Simulation summary

β-tin [No. 141] by r²SCAN => average volume per atom 27.5 Å³/atom; vs measured: volume = 27.05 Å³/atom (diffraction)
Ga₅NP₃As [No. 44] by PET-OMat-S (machine-learned potential) => average volume per atom 19.3 Å³/atom
SrCaNiF6 [Aea2] by PBE+U => average volume per atom 14.3 Å³/atom
TiTa₅C₆ [No. 65] by MACE-MPA-0 (machine-learned potential) (remark: without LO-TO splitting) => highest optical phonon frequency at Γ 638 cm-1